Simulation summary

vdW-DF-cx run on ordered ZnS₀.₅Te₀.₅ (R3m), +2.25% uniaxial deformation along [0001] finished: lowest ω_opt(Γ) (< 0 if imaginary) = 46.65 cm^-1
revPBE run on GaPb₃ (Fm3̄m) (remark: doubtful) finished: near-Fermi-level density of states (DOS, window half-width ≈ 0.2 eV) = 0.628 states/eV per atom, Fermi velocity averaged over the Fermi surface = 9.551 10⁵ m/s
rVV10 run on FeLa₂O₆Ti (P4/mmm), 5 GPa (remark: doubtful) finished: highest spin moment of any atom = 0.204 μ_B
r2SCAN run on AlIn₄P₂Sb₃ (Imm2) finished: lattice parameter a = 4.379 Å, b-axis lattice constant = 4.409 Å, cell parameter along the c axis = 30.99 Å, density = 5.070 g/cc, mean nearest-neighbour (NN) spacing = 2.661 Å, minimum first-shell coordination distance d_min of Al = 2.485 Å
r2SCAN run on CNTiZr (P4/mmm), -1.5% uniaxial deformation along [100] (remark: without LO-TO splitting) finished: highest-frequency Γ mode without LO–TO splitting = 613 cm^-1
BLYP run on CrHfN₃Ti (I4mm) finished: volume = 10.7 Å^3/atom
PBE0@PBE run on MoSTe (Cm), +4.5% uniaxial strain along [001], other dimensions held finished: calculated bandgap energy = 1.54 eV
PBE run on Co₂NiP₂Rh (P6̄2m), -1% uniaxial deformation along [0001] finished: average strain perpendicular to the loading direction = 0.365 %
PBE run on AlGaInP₃ (Imm2), biaxially strained by +2% in the (001) plane, cell otherwise fixed finished: energy relative to the unstrained structure = 8.588 meV atom⁻¹, mean biaxial stress (tension positive) = 2.989 GPa
PET-OMat-S+D3(BJ) (machine-learned potential) run on Br₆Cs₂SrZn (I4/m) finished: volume = 34.9 Å^3/atom
PBEsol run on RuCo3GeSi3 (R3), +1.5% biaxial strain in the (0001) plane finished: out-of-plane strain ε_⊥ for the (0001) orientation = -1.230 %
r2SCAN run on BaHfSb2S2 (P4mm) finished: ΔE_f = -1.14 eV per atom
PBEsol run on CSc₃Sn (Pm3̄m) finished: lowest ω_opt(Γ) (< 0 if imaginary) = 145.4 cm^-1
PBE run on CdHg₃S₃Te (Pmm2) finished: near-Fermi-level density of states (DOS, window half-width ≈ 0.2 eV) = 0.366 states/eV per atom
r²SCAN+rVV10 run on GeSb₂Se₄ (I4̄m2) (remark: doubtful: it includes the strain energy of another functional's geometry) finished: ΔE_f = -0.16 eV per atom
LDA run on IrPdRu₂Si₂ (P6̄m2) finished: near-Fermi-level density of states (DOS, window half-width ≈ 0.2 eV) = 0.941 states/eV per atom
GLLB-SC run on C₂SiTi (P3m1), 9 GPa finished: harmonic average of the effective mass of holes over crystal directions = 0.773 m₀
PET-OMAD-S (machine-learned potential) run on ordered Sn₀.₅Ge₀.₂₅Si₀.₂₅ (P4̄m2), -0.5% uniaxial deformation along [110] finished: volume = 27.7 Å^3/atom
revPBE run on CdO₄Rh₂ (Fd3̄m), same cell size and shape as ZnRh₂O₄ finished: harmonic average of the effective mass of holes over crystal directions = 2.346 m₀
Stillinger-Weber (force field) run on ordered HgS₀.₅Se₀.₅ (P6₃mc) (remark: without LO-TO splitting) finished: highest-frequency Γ mode without LO–TO splitting = 339 cm^-1
LDA run on lanthanum scandate (P3m1) finished: ΔE_f = -3.63 eV per atom
PBE run on Cr2O3 (R-3c), at 5 GPa finished: magnetic moment per atom = 0.00 μB per atom
PBE+D3(BJ) run on InGaSSe (P-6m2) finished: lattice parameter a = 3.806 Å, cell parameter along the c axis = 16.10 Å, density = 4.858 g/cc, mean nearest-neighbour (NN) spacing = 2.510 Å, minimum first-shell coordination distance d_min of In = 2.612 Å, longest In–X distance (X = first-shell neighbor) = 2.778 Å
LDA run on alpha-gallium orthophosphate finished: volume = 12.3 Å^3/atom; vs experimental value: volume = 12.60 Å³/atom (173 K, diffraction)